Computed values

crystal & symmetry & lab value & functional & result \\
\hline
CaPuO4 & R-3m & - & r²SCAN shifted to the HSE06 gap & calculated absorption onset relative to the band gap 0.78 eV; threshold energy for direct absorption of 10 per micrometer 2.43 eV; optical absorption coefficient for vertical transitions at a wavelength of 589 nm 0.39 per μm; η_max of an ideal 0.5 μm thick solar cell (direct transitions only) 12.3 % \\
BaSrMgSbAs & Cmc2_1 & - & r²SCAN+rVV10 & formation enthalpy -1.2 eV/atom \\
Sc4CoGa12 & Im-3m & - & r2SCAN & density of states at the Fermi energy 0.25 per eV per atom \\
MnGe2Cl6 & C2/m & - & r²SCAN+U+rVV10 & b-axis hole effective mass 2.0 m0; valence-band hole effective mass at an angle of 28° to the reciprocal axis c* 2.3 m0; hole mass m_h at 2 degrees from [101] 5.9 m0 \\
TaNbWMn & P4mm & - & r2SCAN & abs(C_Q) for Nb 5.63 MHz; highest pure quadrupole resonance frequency of niobium 0.938 MHz; principal component of the electric field gradient at the tungsten site 8.53 ×10²¹ V/m²; tungsten electric field gradient (EFG) asymmetry parameter 0.00; principal component of the electric field gradient at the manganese site -2.07 ×10²¹ V/m²; manganese electric field gradient (EFG) asymmetry parameter 0.00 \\
HfO2 & C2/m & HfO2 (PbCl2 type, Pnma): bulk modulus 340 GPa & r2SCAN & incompressibility 183 GPa \\
Mg12In3Sn & P4/mmm & - & r2SCAN & width of the hyperbolic frequency range 0.00 eV; mean imaginary part of the interband dielectric function from 800 to 2500 nm 40 \\
EuAl2Ge & Pnma & - & r2SCAN & net magnetic moment μ 0.0 μB/atom \\
diopside (CaMgSi2O6) & C2/c & refractive index 1.695 (powder, white light) & r²SCAN shifted to the HSE06 gap & refractive index for 589 nm light polarised at an angle of 35° to the a-axis 1.66; n_b(589 nm) 1.67; n (λ = 589 nm, E at 51° to c) 1.69 \\
Ni2VS4 & Imma & - & r2SCAN & magnetic moment at the V site 1.38 μB \\
CaY2Ga6 & P6/mmm & - & r2SCAN & bare plasma frequency ω_pl 3.85 eV; rms band velocity at the Fermi level 5.90 ×10⁵ m/s; product of electrical resistivity ρ and carrier mean free path λ 20.7 ×10⁻¹⁶ Ω m²; minimum plasma frequency 3.83 eV; maximum plasma frequency 3.89 eV; ρλ along the most favorable axis 18.2 ×10⁻¹⁶ Ω m² \\
C11H8N3NiS4 & P-1 & - & r²SCAN+rVV10 & net magnetic moment μ 0.0 μB/atom \\